We ran GGA-PBEsol on MnCd4Se2Te3 (Imm2, orthorhombic) (remark: not the ground state) and found that its G_Hill is 13.71 GPa, its Young's modulus E in the Hill approximation is 37.40 GPa, its largest single-site spin moment (m_max) is 4.331 μ_B, its Hill-averaged Poisson ratio is 0.364, its longitudinal wave velocity of the polycrystalline aggregate is 3.375 km s⁻¹ and its speed of sound (shear waves, polycrystal) is 1.560 km s⁻¹.
In experiments on TiO2 (Pbcn), the band gap is 3.18 eV (powder, nanostructure, valence-loss EELS and UV-VIS diffuse reflectance). We ran mBEEF on TiO2-II (Pbcn, orthorhombic) (+5.4% shear strain between [001] and [100]) and found that its calculated VBM–CBM gap is 3.00 eV.